DFT results

| Crystal | Symmetry | Case | Theory | Remark | Result | lab value |
|---|---|---|---|---|---|---|
| Cu2ZnSn0.5Ge0.5S4 | I-4, No. 82 | random solid solution | DFT-HSE06 | - | calculated energy band gap 1.56 eV | undoped Cu2ZnSn0.5Ge0.5S4 (alloy, I-4): band gap 1.94 eV (UV-vis diffuse reflectance) |
| HZO | Pc, No. 7 | nearest-neighbor Si(Hf)–Ga(Hf) pair, ordered alloy structure | DFT-HSE06 | - | binding energy of the complex for (Ga(Hf)-Si(Hf))[0] formed from Ga(Hf)[−] + Si(Hf)[+] (positive = bound) 0.69 eV; binding energy of the complex for (Ga(Hf)-Si(Hf))[−] formed from Ga(Hf)[−] + Si(Hf)[0] (positive = bound) 0.58 eV | - |
| gallium antimonide | - | diffusion of interstitial Au, zinc-blende, q = +1 | RPA+ on HSE06's orbitals | The program warned of gap_may_close | migration energy for three-dimensional diffusion 0.32 eV | - |
| cubic potassium hexachlorotellurate | - | (211) surface plane, top layer KCl (out of K2TeCl2), then half a plane of Cl and K2TeCl2, from the bulk band edges | r2SCAN+rVV10 | - | electron affinity (EA) 3.69 eV | - |
| 6H-perovskite Ba3MgSb2O9 | - | (10-10) surface plane, top layer Ba2O2 (out of Ba2Sb2O2), then 2 O, 2 Sb (out of Ba2Sb2O2) and 4 O | DFT-r2SCAN | - | energy of occupied surface states above the valence band maximum 0.45 eV; depth of empty surface states below the conduction band minimum 0.16 eV; half the trace of the surface stress tensor (tensile positive) 1.7 N/m | - |
| Sr2Cu2HfS5 | C2/m | (20-1) surface, ending in half a plane of HfS2 over Cu | DFT-r2SCAN | - | vertical relaxation of surface hafnium (negative towards the centre of the slab) -0.61 Å | - |
| HfO2 | P21/c | In migration by the vacancy mechanism, monoclinic, on Hf's site, paired with a vacancy of Hf, charge -5 | DFT-r2SCAN | The guest and the vacancy have formal charges of one sign, so they may repel, and be kept together only by the definition | barrier to migration in the [0 0 1] direction 2.92 eV; energy at the top of the highest solute-atom jump 1.10 eV; upper limit of the migration energy within the (1 0 0) plane 2.98 eV; upper bound to the energy barrier for migration in three dimensions 3.83 eV | - |
| CuNb13O33 | C2/m | interstitial H, in the growth that favours it most | r2SCAN with HSE06 band edges | By its imaginary polar vibration the perfect crystal would distort at 0 K, and these numbers are for the undistorted form | formation energy at the VBM for charge state +1 -1.06 eV; formation energy at the VBM for charge state 0 0.92 eV; formation energy at the VBM for charge state -1 3.00 eV | - |
| Sc2S3 | Fddd | F on S's site, site 16e at 0.37 0.12 0.12 | DD-RSH-CAM | further charges may be stable | E(+/0) - E_VBM 2.35 eV; E_CBM - E(+/0) 0.02 eV | - |
| C4H7N8NaO3 | P-1, No. 2 | (10-1) surface plane, top layer 2 N, then Na, from the bulk band edges | DFT-HSE06 | - | ionisation energy 7.07 eV | - |
| CaRu0.25Rh0.75O3 | Pnma | random alloy | DFT-r2SCAN | - | volume per atom 11.3 Å³/atom | - |
| Ba3GeO | Pnma | (100) surface, ending in 2 Ba over Ge | r2SCAN+rVV10 | - | vertical relaxation of surface barium (negative towards the centre of the slab) -0.27 Å | - |
| α-V5As3 | - | (100) surface plane, top layer V, then As | DFT-r2SCAN | - | E_vac − E_F 3.30 eV | - |
| tritin tetroxide | P4_2/mbc, No. 135 | point defect N(O), Wyckoff position 8h (0.1, 0.62, 0) | r2SCAN with HSE06 band edges | further charges may be stable | E(0/−) - E_VBM 0.70 eV; E_CBM - E(0/−) 1.66 eV | - |
| Ag2HgSiS4 | I-42m, No. 121 | point defect S(Si) | r2SCAN with HSE06 band edges | - | E_ZPL (electron capture, initial charge +1) 0.92 eV; d_FC (electron capture, initial charge state +1) 0.28 eV; mean phonon energy ħω for electron capture at q = +1 25 meV; classical energy barrier to non-radiative electron capture by the defect in charge state +1 0.36 eV; luminescence band maximum for radiative capture of an electron by the defect with charge +1 0.64 eV; emission FWHM at 300 K for electron capture in charge state +1 0.30 eV | - |
| cotunnite-type SrH2 | Pnma | (001) surface, ending in H over Sr | DFT-r2SCAN | - | calculated energy gap at the surface 3.65 eV | - |
| hexagonal gadolinium oxide | - | (0001) surface plane, top layer O, then Gd | DFT-r2SCAN | - | vertical relaxation of surface oxygen (negative towards the centre of the slab) 0.02 Å | - |
| barium ruthenium oxide Ba3Ru2O9 | R-3c, No. 167 | (11-20) surface plane, top layer Ba3O2, then O | DFT-r2SCAN | - | half the trace of the surface stress tensor (tensile positive) 0.6 N/m | - |
| theta-alumina | - | nearest-neighbor V(O)–N(O) pair | DFT-HSE06 | a lower state of N_O–v_O(+2) may be missing | E(3+/2+) - E_VBM 0.26 eV; E_CBM - E(3+/2+) 6.31 eV; E(2+/+) - E_VBM 1.22 eV; E_CBM - E(2+/+) 5.35 eV | - |
| CdSb2F8 | C2/m, No. 12 | - | DFT-HSE06 | - | calculated single-layer band gap 5.87 eV | - |
| calcium zinc antimonide CaZn2Sb2 | P-3m1, No. 164 | point defect Al(Zn) | DD-RSH-CAM | further charges may be stable | E(+/0) - E_VBM 0.58 eV; E_CBM - E(+/0) 0.00 eV | - |
| potassium copper arsenide KCu4As2 | R-3m, No. 166 | (10-11) surface plane, top layer half a plane of K, then Cu | DFT-r2SCAN | - | half the trace of the surface stress tensor (tensile positive) -0.6 N/m | - |
| magnesium cadmium selenide Mg2Cd3Se5 | I-4m2, No. 119 | (100) surface plane, top layer Mg2Cd3Se5, then Mg2Cd3Se5 | r2SCAN+rVV10 | - | half the trace of the surface stress tensor (tensile positive) 0.2 N/m | - |
| hafnium zirconium carbide Hf2Zr2C3 | C2/m, No. 12 | (100) surface plane, top layer half a plane of C, then HfZr | DFT-r2SCAN | - | surface energy 2.68 J/m2 | - |